mu-Fe7Mo6: calculated and measured properties

Lattice constant a: calculated: LDA 4.652 Å | measured: 4.76 Å (hR13, hexagonal axes); 4.757 Å (diffraction)
Lattice constant c: calculated: LDA 25.19 Å | measured: 25.68 Å (D8_5 type); 25.71 Å (μ, X-ray diffraction)